First-principles data

When HgS (I-43m) is calculated with r²SCAN+rVV10, the shear elastic modulus is 7.5 GPa, the Young modulus is 21.2 GPa, the negative ratio of transverse to axial strain is 0.42, the D_calc is 5.94 g/cc, the bulk modulus B is 46.8 GPa and the universal anisotropy index A^U is 4.7. Measurements on HgS (cinnabar, P3121) find a density of 8.1 g/cm³. Measurements on HgS (α (cinnabar), P3121) find a bulk modulus of 19.4 GPa (298 K).
When TiSnTe6 (C2/m) is calculated with r²SCAN+rVV10, the shear elastic modulus is 14.6 GPa, the Young modulus is 36.5 GPa, the negative ratio of transverse to axial strain is 0.25, the D_calc is 6.22 g/cc, the bulk modulus B is 22.1 GPa and the universal anisotropy index A^U is 1.7.
When orthorhombic Ta2P (tantalum phosphide) (#58) is calculated with r²SCAN, the shear elastic modulus is 118 GPa, the Young modulus is 304 GPa, the negative ratio of transverse to axial strain is 0.28, the D_calc is 13.8 g/cc, the bulk modulus B is 233 GPa and the universal anisotropy index A^U is 0.22.
When monoclinic RhSF (#14) is calculated with r²SCAN, the shear elastic modulus is 41.5 GPa, the Young modulus is 112 GPa, the negative ratio of transverse to axial strain is 0.35, the D_calc is 5.90 g/cc, the bulk modulus B is 117 GPa and the universal anisotropy index A^U is 1.1.
We ran r²SCAN+rVV10 on monoclinic C13H8ClCuN5O (#11) and found that its shear elastic modulus is 7.4 GPa, its Young modulus is 19.6 GPa, its negative ratio of transverse to axial strain is 0.32, its D_calc is 1.99 g/cc, its bulk modulus B is 16.8 GPa and its universal anisotropy index A^U is 3.2.
We ran r²SCAN+rVV10 on monoclinic C6H4N2O4 (#14) and found that its shear elastic modulus is 5.6 GPa, its Young modulus is 15.0 GPa, its negative ratio of transverse to axial strain is 0.34, its D_calc is 1.76 g/cc, its bulk modulus B is 15.4 GPa and its universal anisotropy index A^U is 3.1.
We ran r²SCAN on ZnS (P3m1) and found that its shear elastic modulus is 35.7 GPa, its Young modulus is 92.9 GPa, its negative ratio of transverse to axial strain is 0.30, its D_calc is 4.13 g/cc, its bulk modulus B is 78.5 GPa and its universal anisotropy index A^U is 0.17. When ZnS (F-43m) is measured, the shear modulus is 31.5 GPa (295 K, Voigt-Reuss-Hill average of measured elastic constants) and the Poisson's ratio is 0.32 (295 K, Voigt-Reuss-Hill average of measured elastic constants). When ZnS (phase not stated) is measured, the Young's modulus is 75 GPa (polycrystal, CVD). When ZnS (wurtzite, P63mc) is measured, the density is 4.03 g/cm³. When ZnS (zincblende, F-43m) is measured, the bulk modulus is 77 GPa.
When triclinic Ag3V4O12 (silver vanadium oxide) (#1) is calculated with r²SCAN, the shear elastic modulus is 23.0 GPa, the Young modulus is 62.3 GPa, the negative ratio of transverse to axial strain is 0.35, the D_calc is 4.91 g/cc, the bulk modulus B is 57.6 GPa and the universal anisotropy index A^U is 3.1.